Simulation summary

compound & symmetry & system & theory & result & expt. \\
\hline
lithium cobalt aluminum oxide (LiCoAl2O5) & P2/m & - & r²SCAN+U, of the electrons alone, at long wavelengths & refractive index anisotropy (Δn) 0.215; index of refraction 1.956 & - \\
L12 Mn3Pt & - & - & phonons alone in PBEsol, with the spins held in order, at 300 K & ρ_ph(300 K) 16.03 uOhm cm; electron mean free path due to electron-phonon scattering at 300 K 8.5 nm & resistivity = 65 μΩ cm (cubic L1_2, single crystal, 300 K, electrical transport) \\
AlVO4 & C2/m & - & r²SCAN+rVV10 & cell volume per atom 10.5 Å^3/atom & - \\
potassium niobium telluride (KNbTe2) & P6_3/mmc & carriers: electrons & full matrix elements in PBEsol, on HSE06's bands & full-matrix-element electron mobility 79 cm2/V·s & - \\